Compound, Space group, Case, Method, Result, measured
ScGa2Al3N6, P3m1, -, DFT-r2SCAN, hole mass (harmonic mean over directions) 0.748 m_e; shear modulus (Hill average) 93.64 GPa; Young's modulus (Hill average) 241.5 GPa; elastic constant C11 346.0 GPa; elastic constant C12 124.3 GPa, -
HfTiZr₂O₈, "I-42m, no. 121", -, TASK, mean electron effective mass 3.23 electron masses, -
rhombohedral BaTiO3, R3m, -, HSE03, theoretical band gap 3.47 eV, "BaTiO3 (P4mm): band gap 3.1 eV (powder, diffuse reflectance)"
IrGe, "Pnma, no. 62", -1% biaxial strain in the (001) plane, DFT (LDA), theoretical band gap 0.00 eV, "unstrained IrGe (B13, MnP type, Pnma): band gap 0 eV (a metal, no gap)"